{"formula": "Mg2Cd2S3Te", "sg": "R3m", "case": "Bi replacing Te (Bi(Te)), 1 in 4", "xc": "r2SCAN+D3(BJ)", "remark": "doubtful: the moment doesn't fit the electron count, so bands are partly filled on this k-mesh", "net spin moment of the cell [μB]": 0.778, "largest spin moment on one atom [μB]": 0.261}
{"formula": "chalcopyrite ZnSiAs2", "sg": "I-42d", "case": "Mn substituting for Zn, 1 in 10", "xc": "HSE", "calculated widest gap near the Fermi level [eV]": 1.671, "calculated gap between filled and empty levels [eV]": 1.671, "net spin moment of the cell [μB]": 5, "largest spin moment on one atom [μB]": 4.451, "lab value": "undoped ZnSiAs2 (I-42d): band gap = 1.7 eV"}
{"formula": "Sr2ZnO2I2", "sg": "I4/mmm", "case": "isolated sheet, 3 layers", "xc": "HISS+SOC", "mean electron mass [m_e]": 0.38}
{"formula": "La2ZnPtO6", "sg": "C2/m", "xc": "r²SCAN", "lattice constant a [Å]": 9.776, "lattice constant b [Å]": 5.549, "lattice constant c [Å]": 5.687}
{"formula": "Ta4CoP", "sg": "P4/mcc", "case": "As replacing P (As(P)), 1 in 4", "xc": "HSE", "density of states within about 0.4 eV of the Fermi level [states/eV per atom]": 0.416}
{"formula": "tin sesquisulfide (Sn2S3)", "case": "neutral Sn vacancy (V(Sn)) (6-fold site) in a sheet, 30-atom cell", "xc": "HISS", "remark": "doubtful", "ionization energy [eV]": 6.68}
{"formula": "LiCd2InTe4", "sg": "I-42m", "xc": "r²SCAN", "lattice constant a [Å]": 6.556, "lattice constant c [Å]": 12.79}
{"formula": "Ta3Ga2N", "sg": "P4132", "xc": "HSE03", "density of states within about 0.4 eV of the Fermi level [states/eV per atom]": 0.340}
{"formula": "CoNi2Sn4", "sg": "R-3m", "case": "Al replacing Ni (Al(Ni)), 25% Al", "xc": "HSE", "density of states within about 0.4 eV of the Fermi level [states/eV per atom]": 0.370}
{"formula": "SrAl3Si", "sg": "I4mm", "case": "Zn replacing Si (Zn(Si)), 1 in 5", "xc": "GGA-PBEsol", "substitution energy [eV]": -0.26}
{"formula": "HfPdCuGa", "sg": "F-43m", "case": "(110) surface, 4.4 Å film", "xc": "r2SCAN+SOC", "density of states within about 0.2 eV of the Fermi level [states/eV per atom]": 0.588}
{"formula": "HfTe", "sg": "P4/nmm", "case": "isolated sheet, 2 layers", "xc": "rVV10", "work function [eV]": 3.57}
{"formula": "CaFeCoC2", "sg": "I-4m2", "case": "(100) surface, 8.5 Å film", "xc": "r2SCAN+rVV10", "calculated band gap [eV]": 0.00}
{"formula": "CaPdNi3B", "sg": "P6/mmm", "xc": "r²SCAN", "density of states within about 0.4 eV of the Fermi level [states/eV per atom]": 0.547}
{"formula": "FeCoNi10", "sg": "C2/m", "xc": "SOGGA", "density of states within about 0.4 eV of the Fermi level [states/eV per atom]": 1.218, "spin polarisation near the Fermi level [%]": -65.82, "largest spin moment on one atom [μB]": 2.812}
{"formula": "cubic tin telluride", "case": "Tl replacing Sn (Tl(Sn)), 1 in 16", "xc": "GGA-PBEsol", "lattice constant a [Å]": 6.284, "mean distance from the doped site to its 6 nearest neighbours [Å]": 3.204, "change in volume per atom [%]": -0.299}
{"formula": "BaMgS2", "sg": "Pnma", "case": "(001) surface, 20.7 Å film", "xc": "HISS", "calculated band gap [eV]": 3.57}
{"formula": "In3AsSb2(010)", "sg": "Cmc21", "case": "9.3 Å film", "xc": "OFR2", "work function [eV]": 4.24}
{"formula": "HfTiMnRh", "case": "thin (110)-oriented layer, about 9 Å thick, with Co for the outermost Mn", "xc": "HSE", "work function [eV]": 4.28}
{"formula": "potassium niobate (KNbO3)", "sg": "Pm", "case": "Zr replacing K (Zr(K)), 1 in 6", "xc": "r²SCAN", "remark": "doubtful: it includes the strain energy of another functional's geometry", "substitution energy [eV]": 0.18}
{"formula": "SrB4O7", "sg": "Pmn21", "case": "Ge substituting for B (site 2 of 2), 1 in 16", "xc": "r2SCAN-L", "net spin moment of the cell [μB]": 1, "largest spin moment on one atom [μB]": 0.322}
{"formula": "Ni2CuSn4(0001)", "sg": "R-3m", "case": "8.6 Å film", "xc": "PBEsol+DMFT", "largest lasting moment of a d shell in the paramagnet [μB]": 0.073, "largest instantaneous moment of a d shell [μB]": 0.969, "mass enhancement of the quasiparticles": 1.131}
{"formula": "MoIr(110)", "sg": "P4/mmm", "case": "9.7 Å film", "xc": "DFT-LDA", "density of states within about 0.2 eV of the Fermi level [states/eV per atom]": 1.014}
{"formula": "LaHS2(100)", "sg": "P21/m", "case": "15.6 Å film", "xc": "HSEsol", "electron affinity [eV]": 2.72}
{"formula": "La2IrAg(11-20)", "sg": "R-3m", "case": "12.6 Å film", "xc": "GGA-PBEsol", "surface energy [J/m2]": 1.00}
{"formula": "K2NaInAs2", "sg": "C2/c", "xc": "HSEsol", "calculated widest gap near the Fermi level [eV]": 1.277, "calculated gap between filled and empty levels [eV]": 1.277}
{"formula": "K2OsRuO6", "sg": "R-3m", "xc": "GGA-PBEsol", "remark": "doubtful", "energy of formation [eV/atom]": -1.31}
{"formula": "MoTaAs3", "sg": "C2/m", "xc": "MACE-MPA-0 (machine-learned potential)", "bulk modulus [GPa]": 130}
{"formula": "zinc telluride (ZnTe)", "sg": "P6422", "case": "W replacing Zn (W(Zn)), 1 in 12", "xc": "PET-OMat-S (machine-learned potential)", "substitution energy [eV]": 4.28}
{"formula": "MgSc3Pt2", "sg": "Pmc21", "case": "neutral Mg-on-Pt antisite (next to 4 Mg and 5 Sc), 24-atom cell, from the pure elements", "xc": "HSE", "remark": "doubtful: it includes the strain energy of another functional's geometry", "defect formation energy [eV]": 3.62}
{"formula": "In6AsSb5", "sg": "P4mm", "xc": "r²SCAN", "remark": "doubtful", "density of states within about 0.4 eV of the Fermi level [states/eV per atom]": 0.276}
{"formula": "Pd14BiPbAs4", "sg": "Cmmm", "xc": "GGA-PBEsol", "energy of formation [eV/atom]": -0.34}